First-principles data

In1 K1 Se2 (space group I-42d, No. 122) by PBE+D3(BJ) -> cell volume per atom 31.8 Å3/atom; vs measured: In1 K1 Se2 (C2/c): volume 31.17 Å³/atom (diffraction)
C2 N3 Nb2 W3 (space group Pm, No. 6) by TPSS -> cell volume per atom 10.6 Å3/atom
Pb2NbSnO6 (space group P4/mmm) by SevenNet-0 (machine-learned potential) -> cell volume per atom 14.1 Å3/atom
B20 CoSi (space group P213) by MS2 -> cell volume per atom 10.5 Å3/atom